| crystal | space group | case | experimental value | method | remark | result |
|---|---|---|---|---|---|---|
| Ag6Mo10O33 | P-1 | - | - | r²SCAN0 | - | formation energy -1.68 eV per atom |
| half-Heusler MnNiSb | - | - | ordered moment = 3.85 μB (half-Heusler, for Mn, spin moment only, XMCD sum rules), ordered moment = 0.19 μB (for Ni, at 15 K, by polarised neutron scattering) | DFT (PBEsol) | - | spin moment of Mn 3.53 μB; spin moment of Ni 0.32 μB |
| brucite Mg(OH)2 | P-3m1 | - | C33 = 46.3 GPa (brucite, trigonal, single crystal, 300 K, Brillouin scattering), C44 = 21.7 GPa (brucite, trigonal, single crystal, 300 K, Brillouin scattering) | SCAN | - | elastic constant C33 70.4 GPa; elastic constant C44 33.3 GPa; elastic constant C66 65.2 GPa |
| phenakite-type Li$_2$BeF$_4$ | - | - | a = 13.19, c = 8.87 Å (H1_3 type) | vdW-DF-cx | - | lattice constant a 13.479 Å; lattice constant c 9.030 Å |
| LaV$_2$Al$_{20}$ | Fd$\bar{3}$m, no. 227 | - | Debye temperature = 430 K (CeCr2Al20-type cubic, powder, calorimetric, heat capacity) | optB86b-vdW | - | longitudinal speed of sound 7.12 km/s; transverse speed of sound 4.24 km/s; Debye temperature 545 K |
| AlB2-type ZrB$_2$ | - | - | shear modulus = 221 GPa, Young's modulus = 503 GPa (297 K), Poisson's ratio = 0.144 (298 K), C11 = 567.8 GPa (single crystal, 300 K), C12 = 56.9 GPa (single crystal, 300 K), C13 = 121 GPa (hexagonal) | RPBE | - | isotropic shear modulus 223 GPa; isotropic Young's modulus 506 GPa; isotropic Poisson's ratio 0.133; elastic constant C11 545 GPa; elastic constant C12 54.7 GPa; elastic constant C13 115 GPa |
| cubic Cs$_2$AgBiBr$_6$ | - | - | highest zone-centre phonon = 177.3 cm⁻¹ (single crystal, multi-wavelength Raman spectroscopy) | BEEF-vdW | without LO-TO splitting | highest zone-center phonon frequency 157 cm⁻¹ |
| Na$_2$SrGeS$_4$ | R3c, no. 161 | - | band gap = 3.8 eV (powder, optical absorption edge) | SCAN | - | calculated least direct gap 3.09 eV |
| BaMgF$_4$ | Cmc2$_1$, no. 36 | - | optical gap = 9.5 eV (absorption onset from transmission and excitation spectra) | HSE06 hybrid DFT | - | calculated band gap 9.16 eV |
| berthierite (FeSb$_2$S$_4$) | - | - | - | vdW-DF-cx | - | net magnetic moment 0.00 μB per atom |
| huebnerite MnWO4 | - | - | a = 4.824, b = 5.75, c = 4.99 Å (on the paper's own axes) | optB86b-vdW | - | lattice constant a 4.739 Å; lattice constant b 5.737 Å; lattice constant c 4.995 Å; cell angle β 91.06 degrees |
| inverse Heusler Fe$_2$CoGa | - | - | - | revPBE+D3 | - | lattice constant a 5.653 Å |
| Lu$_5$Si$_3$ | P6$_3$/mcm, no. 193 | - | - | r²SCAN+rVV10 | - | formation energy -0.78 eV per atom |
| brownmillerite-type Sr$_2$Co$_2$O$_5$ | Ima2, no. 46 | - | - | PBE0 | - | formation energy -2.08 eV per atom |
| C15 YFe$_2$ | - | - | ordered moment = 1.77 μB (cubic, for Fe, from net magnetization and neutron Y moment) | HSE06+D3 | - | spin moment of Y 0.70 μB; spin moment of Fe 2.93 μB |
| OsTe$_2$ | Pa$\bar{3}$, no. 205 | - | volume = 21.81 Å³/atom (diffraction) | rVV10 | - | volume 23.5 Å³ per atom |
| stibnite Sb$_2$S$_3$ | Pnma, no. 62 | - | refractive index = 4.46 (stibnite, at 589.3 nm, 293 K), size of the birefringence = 0.75 (stibnite, single crystal, at 589 nm, difference of two measured principal indices) | revPBE+D3 | of the electrons alone, at long wavelengths | refractive index 4.02; birefringence 0.744 |
| orthorhombic GeSe | - | using the r2SCAN-rVV10 relaxed structure | band gap = 1.0 eV (single crystal, optical absorption) | TASK | - | calculated band gap 1.43 eV |
| DyCuGe | P6$_3$mc, no. 186 | - | a = 4.231, c = 7.179 Å (polycrystal, 300 K, powder XRD) | vdW-DF-cx | - | lattice constant a 4.219 Å; lattice constant c 7.102 Å |
| alpha-Na$_2$B$_4$O$_7$ | - | - | formation enthalpy = -786.4 kcal/mol, or -2.623 eV/atom (β, triclinic) | DFT (PBEsol) | - | formation energy -2.41 eV per atom |
| tetragonal CsO2 | I4/mmm | - | volume = 24.55 Å³/atom (diffraction) | r²SCAN+D4 | - | volume 23.8 Å³ per atom |
| zinc-blende BAs | - | - | volume = 13.63 Å³/atom (diffraction) | revTPSS | - | volume 13.6 Å³ per atom |
| Cs2AgBiCl6 double perovskite | Fm-3m | - | a = 10.751 Å (single crystal, 293 K, single-crystal X-ray diffraction) | BEEF-vdW | - | lattice constant a 11.103 Å |
| LiYF$_4$ | I4$_1$/a, no. 88 | - | highest zone-centre phonon = 447 cm⁻¹ (Raman) | r²SCANh | without LO-TO splitting | highest zone-center phonon frequency 474 cm⁻¹ |
| C14 YOs$_2$ | - | - | - | r²SCAN+rVV10 | - | net magnetic moment 0.00 μB per atom |
| diaoyudaoite (NaAl$_{11}$O$_{17}$) | - | - | bulk modulus = 150 GPa (beta alumina, ceramic, nominal composition) | PBE+D3 | - | bulk modulus 154 GPa |
| Ag3CuS2 | I41/amd | - | volume = 18.41 Å³/atom (diffraction) | PBE+D3 | - | volume 17.2 Å³ per atom |
| Ruddlesden-Popper Ba$_2$ZrS$_4$ | - | using the r2SCAN-rVV10 relaxed structure | - | HISS | - | calculated least direct gap 1.95 eV |
| α-KYbW$_2$O$_8$ | - | - | - | r²SCAN+D4 | - | volume 12.8 Å³ per atom |
| cubic GaSb | - | - | longitudinal speed of sound = 4.26 km/s (298 K), transverse speed of sound = 2.52 km/s, Debye temperature = 270 K (zincblende, 80 K, calorimetric, specific heat) | DFT (PBE) | - | longitudinal speed of sound 3.97 km/s; transverse speed of sound 2.35 km/s; Debye temperature 248 K |
| LaIn$_3$ | Pm$\bar{3}$m, no. 221 | - | formation enthalpy = -49.94 kcal/mol (AuCu3 type, 298 K, DTA) | BLYP | - | formation energy -0.43 eV per atom |
| lorandite (TlAsS$_2$) | - | - | volume = 25.73 Å³/atom (diffraction) | r2SCAN meta-GGA | - | volume 27.2 Å³ per atom |